With r2SCAN, we obtain for AsSc3Te3 [P21/m] (temperature: 300) (remark: without scattering by electrons) a lattice thermal conductivity along the most conductive direction at room temperature (BTE, r2SCAN) of 5.10 W/(m K), a r2SCAN-BTE orientationally averaged lattice thermal conductivity at room temperature in the isotopically pure limit of 3.48 W/(m K), a lattice thermal conductivity along the a axis at room temperature from the Boltzmann transport equation with r2SCAN of 2.92 W/(m K), a phonon thermal conductivity along b at room temperature from r²SCAN Boltzmann transport calculations of 5.10 W/(m K) and a c-axis lattice thermal conductivity at room temperature from the Boltzmann transport equation with r2SCAN of 2.09 W/(m K).
Calculations on hcp Y [P63/mmc] with r²SCAN, with independent particles yield an Im(ñ) of the film at 248 nm of 1.55 and a n (film, λ = 248 nm) of 1.31.
With r2SCAN, we obtain for D019 Al3Y a bulk elastic modulus of 74 GPa.
With r²SCAN+rVV10, we obtain for K2MgSnTe4 [I-42m] a magnetic moment of 0.00 μ_B/atom.
Calculations on Li5InS4 [Pmmn] with r²SCAN+rVV10 yield a G of 21 GPa and a modulus of elasticity of 52 GPa.
Calculations on Li4Sm3Ge4 [Immm] with r2SCAN yield an average volume per atom of 19.6 Å³/atom. When it is measured, the volume is 19.51 Å³/atom (200 K, diffraction).
With r2SCAN, we obtain for Mo2Sc5 [C2/m] an average volume per atom of 21.4 Å³/atom.
Calculations on O6SbTiY [P312] with r²SCANh yield a static relative permittivity of 19.0.
With r2SCAN, we obtain for Ni5P2Sr [Immm] a bulk elastic modulus of 123 GPa.
Calculations on LiMo2O4 [Imma] with HSE06, on the structure from r²SCAN+U, of the electrons alone, at long wavelengths yield a n_max − n_min of 0.170 and a refractive index (RI) of 2.463.
Calculations on Be2CuGaSe4 [I-42m] with r2SCAN yield an ε∞ (r2SCAN) of 6.96.
Calculations on the (21-30) surface of LiTl3Mo2O8 [P63mc] with r2SCAN (remark: perhaps lowered by a distortion) yield an E_surf of 0.27 J/m2.
With r²SCAN+rVV10 with independent particles and HSE06's gap, we obtain for ordered Mg0.75Cd0.25Te [P-43m] an Abbe's number of 9.4.
Calculations on Ca4ZnO5 [R-3m] with r2SCAN yield a density ρ of 3.96 g cm⁻³ and an atomization energy per atom of 5.24 eV atom⁻¹.
With r2SCAN, we obtain for an AlOZr3(110) slab [Pm-3m] a workfunction of 3.19 eV.
With PBEsol, from the optical spectrum, we obtain for AuLi2Sn [F-43m] (wavelength: 633, thickness: 10) a free-carrier plasma energy of 6.75 eV.